crystal & space group & system & functional & remark & result & experiment \\
\hline
tetragonal ZnIn₂ & I4/mcm, tetragonal & - & DFT (PBEsol) & - & lowest optical phonon at the zone centre (negative if imaginary) 53.40 cm⁻¹ & - \\
Na4BaSr3As4 & P-43m & - & DFT (PBEsol) & doubtful & static dielectric constant 11 & - \\
tetragonal magnesium gallium selenide & P-42m, tetragonal & - & DD-r2SCANH & - & computed band gap 2.7 eV & MgGa2Se4 (defect chalcopyrite-like, tetragonal, I-4): band gap = 2.96 eV (powder, 300 K, UV-Vis-NIR diffuse reflectance) \\
cubic zinc peroxide & - & +3% equibiaxial strain in (001), other strain components zero & DFT (PBEsol) & without LO-TO splitting & highest zone-center phonon 841 cm⁻¹ & - \\
orthorhombic nickel disilicide & Pnnm, orthorhombic & - & TM & - & density of states within about 0.2 eV of the Fermi level 0.283 states/eV per atom & - \\
hexagonal Mo₄InGeC₂ & P-6m2, hexagonal & - & DFT-LDA & - & formation energy -0.1 eV per atom & - \\
stannite copper zinc germanium sulfide & I-42m, tetragonal & (001) plane strained biaxially by -1% & r2SCAN meta-GGA & - & energy relative to the unstrained cell 1.191 meV/atom; mean in-plane stress, positive in tension -1.047 GPa & - \\
CaO2 & C2/c & -3% biaxial strain in the (001) plane & r2SCAN meta-GGA & - & longest distance from Ca to its first shell of neighbours 2.400 Å; strain normal to the (001) plane 2.206 % & - \\
orthorhombic HfSn₂ & Cmcm, orthorhombic & (001) plane strained biaxially by -1.5% & DFT (PBEsol) & - & volume 22 Å³ per atom & - \\
monoclinic Hf₂SnPtSe₈ & P2/m, monoclinic & -1.2% strain applied along the [100] axis & SCAN+rVV10 & - & density of states within about 0.4 eV of the Fermi level 0.220 states/eV per atom & - \\
BaPtCu & P-6m2 & - & r2SCAN meta-GGA & - & formation energy -0.5 eV per atom & - \\
W2IrRu & I4/mmm & - & HSE06 hybrid DFT & - & elastic constant C13 246.9 GPa; elastic constant C33 600.0 GPa; elastic constant C44 216.9 GPa; Poisson's ratio (Hill average) 0.284; longitudinal speed of sound in a polycrystal 5.655 km/s; transverse speed of sound in a polycrystal 3.107 km/s & - \\
monoclinic K₂ScSbTe₂S₂ & P2/m, monoclinic & - & SevenNet-0+D3(BJ) (machine-learned potential) & - & shear modulus (Hill average) 14.15 GPa; Young's modulus (Hill average) 37.22 GPa; highest zone-centre vibration of the computed cell 213.2 cm⁻¹; Poisson's ratio (Hill average) 0.315; longitudinal speed of sound in a polycrystal 3.600 km/s; transverse speed of sound in a polycrystal 1.870 km/s & - \\
monoclinic dicobalt boride & C2/m, monoclinic & - & r2SCAN meta-GGA & - & lowest optical phonon at the zone centre (negative if imaginary) 183.8 cm⁻¹ & - \\
rhombohedral RbBa₂O₆At & R-3, rhombohedral & - & DFT (PBEsol) & - & static dielectric constant 13 & - \\
CaS3 & Aea2 & - & GAM & - & volume 24 Å³ per atom & - \\
KTl2NbSe4 & I-42m & - & DFT (PBEsol) & - & formation energy -0.7 eV per atom & - \\
AgGaTe2 & I-42d & +3.6% shear strain between [100] and [001] & DFT (PBEsol) & without LO-TO splitting & highest zone-center phonon 202 cm⁻¹ & - \\
rhombohedral Nb₂TaVC₄ & R-3m, rhombohedral & - & DFT (PBEsol) & - & lowest optical phonon at the zone centre (negative if imaginary) 102.0 cm⁻¹ & - \\
tetragonal Ca₂CuO₄ & I4/mmm, tetragonal & with the lattice vectors of Sr₂CuO₄ & PBEsol+DMFT & - & largest lasting moment of a d shell in the paramagnet 0.042 μB; largest instantaneous moment of a d shell 0.919 μB; mass enhancement of the quasiparticles 1.091 & - \\
tetragonal Cr₃WSb₈ & P422, tetragonal & - & r2SCAN+SOC & - & density of states within about 0.4 eV of the Fermi level 0.511 states/eV per atom; largest spin moment on one atom 3.800 μB; largest orbital moment on one atom, in size 0.042 μB & - \\
PdCu2Ga & P4/mmm & - & DFT (PBEsol) & - & elastic constant C13 142.7 GPa; elastic constant C33 203.9 GPa; elastic constant C44 75.33 GPa; Poisson's ratio (Hill average) 0.359; longitudinal speed of sound in a polycrystal 4.904 km/s; transverse speed of sound in a polycrystal 2.302 km/s & - \\
HfPt2S4Se2 & P-3m1 & on the lattice of HfSn2S4Se2 & rVV10 & without LO-TO splitting & highest zone-center phonon 296 cm⁻¹ & - \\
B1 scandium nitride & - & (110) plane strained biaxially by +3% & r2SCAN meta-GGA & - & volume 12 Å³ per atom & unstrained ScN (Fm-3m): volume = 10.94 Å³/atom (diffraction) \\
orthorhombic Li₅AuCu₄ & Cmmm, orthorhombic & - & HSE06 hybrid DFT & - & formation energy -0.1 eV per atom & - \\
orthorhombic MgCa₂Pt₂ & Immm, orthorhombic & - & AM05 & - & computed band gap 0.0 eV & - \\
tetragonal B₂NP & P-4m2, tetragonal & +1% strain applied along the [001] axis & GFN1-xTB (tight binding) & - & volume 9 Å³ per atom & - \\
Mo2SSe2Te & R3m & +2.4% biaxial strain in the (0001) plane, other dimensions held & DFT-LDA & doubtful: the gap is so narrow that the bands may be crossed or inverted & computed smallest direct gap 0.506 eV & - \\
VZr2S3Se3 & P3m1 & - & HSE06 hybrid DFT & - & magnetic moment 0.1 μB per atom & - \\
monoclinic ordered AlSCl₀.₅Br₀.₅ & Cm, monoclinic & (010) plane strained biaxially by +1.2% & r2SCAN+D3(BJ) & without LO-TO splitting & highest zone-center phonon 567 cm⁻¹ & - \\
hexagonal cobalt diboride & P6₃/mmc, hexagonal & - & HSEsol & - & computed band gap 0.0 eV & - \\
Sc4As3Se & Cmmm & on the lattice of Sc4Sb3Se & r2SCAN meta-GGA & - & density of states within about 0.2 eV of the Fermi level 0.342 states/eV per atom & - \\